Simulation summary

Ga3AlP3Sb (Cm) was studied in r2SCAN, where its V/N equals 22 Å^3/atom.

Within MACE-MPA-0 (machine-learned potential), MgHg₂BeTe₄ (I4̄) is found to have a V/N of 32 Å^3/atom.

Within MACE-MPA-0 (machine-learned potential), Mn₂ZrAs₂ (I4/mmm) (remark: doubtful: it relaxed to a cell whose proportions differ from the given one's by over 8%) is found to have a V/N of 16 Å^3/atom.

ordered Sc₂Hf₀.₅Ti₀.₅In₃ (I4/mmm) was studied in HSE06 (remark: doubtful), where its V/N equals 22 Å^3/atom.

PtCaGe (Imm2) (at 3 GPa) was studied in HSEsol, where its V/N equals 19 Å^3/atom. Experimentally, PtCaGe (Pnma) at ambient pressure has a volume of 19.59 Å³/atom (diffraction).

Within PET-OMat-S+D3(BJ) (machine-learned potential), MgTiRhIn (F-43m) is found to have a V/N of 16 Å^3/atom.

Mn₆V₃NbTa₂ (Cmmm) (+3% biaxial strain in the (010) plane) was studied in HSE06, where its V/N equals 13 Å^3/atom.

LaLuSe3 (Pnma) was studied in SG4, where its V/N equals 26 Å^3/atom.

Within EAM (force field), NiCuMoTi₃ (I4/mmm) is found to have a V/N of 15 Å^3/atom.

ordered PtSi₀.₅Ge₀.₅ (Pmc2₁) was studied in r2SCAN, where its V/N equals 16 Å^3/atom.

Within HSE06, L10 PdNi (P4/mmm) is found to have a V/N of 14 Å^3/atom.

Within HSE06+D3(BJ), Cu2SbNS8 (C2) is found to have a V/N of 22 Å^3/atom.

Pt₄MoV (Pmmm) was studied in PBEsol, where its V/N equals 15 Å^3/atom.

CdCaO₂ (R3̄m) was studied in r2SCAN, where its V/N equals 13 Å^3/atom.

Within MACE-MPA-0 (machine-learned potential), AgPdTi₄ (Cmmm) is found to have a V/N of 17 Å^3/atom.

ordered CaCu₂Te₁.₅Se₀.₅ (Cm) (at 1.5 GPa) was studied in rev-vdW-DF2, where its V/N equals 22 Å^3/atom.